DFT results

Task: estimate the PET-OMat-S+D3(BJ) (machine-learned potential) result for Al5PAs4 (I-4) (-1.5% biaxial strain in the (001) plane).
Answer: energy relative to the unstrained structure 3.471 meV atom⁻¹ and average in-plane stress (tensile positive) -1.714 GPa

Q: What does rev-vdW-DF2 give for Hf4S5SeTe2 (No. 156)?
A: The calculated Eg is 0.00 eV.

Task: estimate the MACE-MPA-0 (machine-learned potential) result for SrPbO2 (strontium lead oxide) (No. 28).
Answer: lowest optical-branch frequency at the BZ center (negative for an imaginary mode) -123.5 cm-1

Task: estimate the GFN1-xTB (tight binding) result for SnSi4 (tin silicide) (No. 160).
Answer: lowest optical-branch frequency at the BZ center (negative for an imaginary mode) 35.27 cm-1

Q: What does DFT-PBEsol give for PtFe intermetallic (No. 166) (remark: not the ground state)?
A: The atomic volume is 13.4 Å³/atom.
Measurements on PtFe (P4/mmm) find a volume of 13.80 Å³/atom (diffraction).

Q: What does DFT-PBE give for Gd2CuO4 (gadolinium copper oxide) (No. 139) (uniaxial strain ∥ [001]: -1.5%, transverse dimensions constant)?
A: The calculated Eg is 0.00 eV.
In experiments on unstrained Gd2CuO4 (I4/mmm), the band gap is 1.41 eV (powder, diffuse reflectance).

Task: estimate the DFT-r2SCAN result for beta-SrSi2 (No. 141) (-2.4% axial strain in the [001] direction).
Answer: unit-cell edge length a 4.476 Å, lattice constant c 13.49 Å, density 3.534 g/cm3, ⟨dNN⟩ 2.583 Å, shortest Si–neighbor distance in the first coordination shell 2.296 Å and longest Si bond length in the first coordination shell 2.483 Å
Experimentally, SrSi2 (α-ThSi2 type, I41/amd) has a = 4.438, c = 13.83 Å (high-pressure high-temperature synthesised form, X-ray diffraction) and a density of 3.51 g/cm³ (high-pressure high-temperature synthesised form, X-ray diffraction).

Task: estimate the MACE-MPA-0 (machine-learned potential) result for Ge3Si3N8 (R3) (-1% biaxial strain in the (0001) plane).
Answer: energy relative to the unstrained structure 3.187 meV atom⁻¹ and average in-plane stress (tensile positive) -4.859 GPa

Task: estimate the DFT-PBE result for BaSrTiSnO6 (No. 25).
Answer: calculated direct gap Eg,dir 3.277 eV

Q: What does optB88-vdW give for MgMnZnN3 (magnesium manganese zinc nitride) (No. 9) (AFM, alternating (001) planes) (remark: doubtful: it includes the strain energy of another functional's geometry)?
A: The energy referenced to the solution from a ferromagnetic initial guess is 19.02 meV per Mn atom.

Task: estimate the B3LYP result for CdZnO2 (cadmium zinc oxide) (No. 26) (+3% axial strain in the [001] direction).
Answer: calculated Eg 1.86 eV

Q: What does DFT-PBE give for rutile ZnF2 (No. 136) (+1.5% axial strain in the [001] direction) (remark: without LO-TO splitting)?
A: The highest optical phonon frequency at Γ is 484 cm-1.
In the lab, unstrained ZnF2 (rutile, P42/mnm) shows a highest zone-centre phonon of 522 cm⁻¹ (single crystal, B2g, Raman).

Q: What does DFT-PBEsol give for SrPtSb (strontium platinum antimonide) (No. 187) (remark: without LO-TO splitting)?
A: The highest optical phonon frequency at Γ is 192 cm-1.

Task: estimate the vdW-DF result for V2WTa intermetallic (No. 225).
Answer: elastic stiffness c44 40.84 GPa, Poisson's ratio (Hill) 0.390, longitudinal wave velocity of the polycrystalline aggregate 4.740 km/s, transverse wave speed cT in a polycrystalline solid 2.012 km/s and Debye temperature from elastic constants 270.4 K

Q: What does DFT-PBE give for BiSb (bismuth antimonide) (No. 216)?
A: The E_form is 0.23 eV per atom.

Task: estimate the DFT (LDA) result for 2H-WTe2 (P63/mmc).
Answer: atomic volume 24.2 Å³/atom

Q: What does DFT-r2SCAN give for MnPS3 (C2/m) (+1.5% uniaxial strain along [010]) (remark: doubtful)?
A: The hole effective mass (harmonic mean over directions) is 1.058 m_0.

Task: estimate the DFT-PBE result for GeSiO4 (P1) (P1 order with 25% unlike pairs).
Answer: energy per atom referenced to the C2-ordered phase with 75% unlike pairs -9.598 meV atom⁻¹

Q: What does MACE-MPA-0 (machine-learned potential) give for Cd2SnO4 (Pbam)?
A: The atomic volume is 13.2 Å³/atom.
In the lab, it shows a volume of 12.51 Å³/atom (diffraction).

Q: What does DFT-HSE06 give for HfZr2S3Se3 (No. 156)?
A: The calculated direct gap Eg,dir is 2.041 eV.

Task: estimate the HSE06@PBE result for a two-dimensional crystal of Ge2SSe (-1% equibiaxial in-plane strain).
Answer: IP 4.89 eV

Task: estimate the rSCAN result for Pb2ZrHfSe6 (lead zirconium hafnium selenide) (No. 8).
Answer: E_form -1.02 eV per atom

Q: What does HSE06@PBE give for WMoO6 (P21) (+1.5% uniaxial strain along [100]) (remark: doubtful: the cells may differ in a second way, such as a distortion that only some of them made, so their differences needn't come from the stated change)?
A: The calculated direct gap Eg,dir is 3.030 eV.

Q: What does DFT-PBEsol give for CoTa2O6 (cobalt tantalum oxide) (No. 12) ((001) in-plane biaxial strain of -1.6%)?
A: The magnetic moment is 0.33 μB per atom.

Q: What does PET-OMAD-S (machine-learned potential) give for MoGe2 (molybdenum germanide) (No. 62) (+2.4% axial strain in the [100] direction)?
A: The atomic volume is 15.6 Å³/atom.
In the lab, unstrained MoGe2 (Pnma) shows a volume of 15.65 Å³/atom (diffraction).

Task: estimate the SevenNet-0 (machine-learned potential) result for PbMg5S3Se3 (No. 8) (P = 4 GPa).
Answer: atomic volume 24.7 Å³/atom

Q: What does DFT-r2SCAN give for Bi3AsSeTe5 (No. 8)?
A: The E_form is -0.21 eV per atom.

Task: estimate the DFT-PBEsol result for MgZnO2 (C2/c).
Answer: density 5.300 g/cm3, ⟨dNN⟩ 2.108 Å, unit-cell edge length a 10.39 Å, unit cell dimension b 5.989 Å, lattice constant c 5.198 Å and β angle of the conventional unit cell 109.5 °

Q: What does DFT-PBE give for HfO2 (hafnium oxide) (No. 137) (-0.5% axial strain in the [001] direction)?
A: The lowest optical-branch frequency at the BZ center (negative for an imaginary mode) is 47.23 cm-1 and the average high-frequency dielectric constant is 5.034.
In experiments on unstrained HfO2 (phase not stated), the electronic permittivity is 4 (refractive index squared).

Q: What does PET-OMat-S+D3(BJ) (machine-learned potential) give for Mg2SiO4 (No. 164) ((10-10) in-plane biaxial strain of +1.5%) (remark: without LO-TO splitting)?
A: The highest optical phonon frequency at Γ is 938 cm-1.
When unstrained Mg2SiO4 (spinel, Fd-3m) is measured, the highest zone-centre phonon is 837 cm⁻¹ (powder, micro-Raman).

Q: What does PET-OMat-S (machine-learned potential) give for sinoite (Si2N2O) (+2% axial strain in the [100] direction)?
A: The atomic volume is 12.3 Å³/atom.
When unstrained Si2N2O (Cmc21) is measured, the volume is 11.76 Å³/atom (diffraction).

Q: What does DFT-PBEsol give for ZrNbF6 (Fm-3m)?
A: The B0 is 102 GPa.